Computed values

| Formula | Space group | System | Theory | Remark | Result | experiment |
|---|---|---|---|---|---|---|
| Ta2O5 | Pmmn | Y substituting for Ta, 25% Y | HSE06 | - | computed largest Eg near the Fermi energy 3.082 eV; computed E_LUMO − E_HOMO 3.082 eV | undoped Ta2O5 (phase not stated): band gap = 4.0 eV (approximate) |
| cadmium titanium oxide | No. 26 | vanadium on the Ti site, 1 in 8 | r²SCAN | - | computed largest Eg near the Fermi energy 1.379 eV; computed E_LUMO − E_HOMO 0.757 eV | undoped CdTiO3 (Pnma): band gap = 2.8 eV (powder, diffuse reflectance) |
| In2GaAs3 | No. 4 | neutral Ga(In) (site 1 of 2), 24-atom cell | HISS | - | computed largest Eg near the Fermi energy 0.796 eV; computed E_LUMO − E_HOMO 0.796 eV | - |
| Pt2CuS4 | P-1 | Te substituting for S (next to 2 Cu and 2 Pt), 1 in 24 | HSE06 | - | computed largest Eg near the Fermi energy 0.918 eV; computed E_LUMO − E_HOMO 0.918 eV | - |
| YWN3 | No. 63 | neutral W(i), 30-atom cell | HSE06 | doubtful | computed largest Eg near the Fermi energy 1.002 eV | - |
| FrK2As | No. 225 | Ba(K), 1 in 16 | HSE06 | doubtful: the k-mesh, or the interpolation on it, may be too coarse | computed largest Eg near the Fermi energy 0.939 eV | - |
| Pb2CdS3 | No. 71 | neutral V(S) (site 2 of 2), 30-atom cell | evGW0@r²SCAN | - | computed largest Eg near the Fermi energy 0.578 eV; computed E_LUMO − E_HOMO 0.578 eV | - |
| magnesium boron nitride | No. 123 | Be(B), 1 in 8 | PBE0-1/3 | - | computed largest Eg near the Fermi energy 1.855 eV; computed E_LUMO − E_HOMO 0.000 eV; total spin moment ms of the cell 1 Bohr magnetons; largest on-site spin moment 0.135 Bohr magnetons | - |